Computed values

Zn2LaTaN4 (I-4m2), at 6 GPa by LDA → theoretical band gap 0.00 eV
Ti2N2FBr, two-dimensional crystal, in-plane εxx = εyy = +0.5% by HSE06 → theoretical band gap 1.61 eV
CoNiGe2Si2 (R-3m), +3.38% shear strain between [1-100] and [0001] by r²SCAN → theoretical band gap 0.00 eV
Pb2TiSnO6 (P4mm) by PBE0 → theoretical band gap 3.65 eV
Sr2CuTeO6 (I4/mmm, tetragonal), in the unit cell of Ba2CuTeO6 by r2SCAN+rVV10 → theoretical band gap 0.00 eV
Ba3HfTiO7 (I4mm) by PBE0 → theoretical band gap 4.03 eV
In2GaAl3P3As3 (Cm, monoclinic) by HSE06 → theoretical band gap 2.12 eV
Sc2AlGaO6 (Cm), -1.2% biaxial strain in the (010) plane by rSCAN → theoretical band gap 3.41 eV
Ba3HfNb2O9 (P4/mmm) by r²SCAN → theoretical band gap 0.00 eV
Mg3SeTe2 (I-4m2) by HSE06 → theoretical band gap 3.04 eV
Ge2SbAsTe5 (P3m1), -0.8% uniaxial strain along [1-100] by HSE06@PBE (remark: doubtful: the step to a band edge, which was taken from another method's bands, may not hold here) → theoretical band gap 0.31 eV
Mo2CSi (R-3m, rhombohedral) by r2SCAN+rVV10 → theoretical band gap 0.00 eV
InGa2P3 (P3m1), +0.5% biaxial strain in the (0001) plane by GW (G0W0@LDA) → theoretical band gap 1.63 eV
SnSiO4 (P-3m1, trigonal) by PBE0 → theoretical band gap 4.24 eV
YYbAl2O6 (P-3m1, trigonal), applied [1-100]–[0001] shear of +3.6% by r²SCAN (remark: 4f levels left out) → theoretical band gap 4.39 eV
Hf2SSe3 (P3m1, trigonal) by HSE06 → theoretical band gap 1.09 eV; vs observed: Hf2SSe3 (alloy, P-3m1): band gap = 1.35 eV (300 K, optical absorption edge)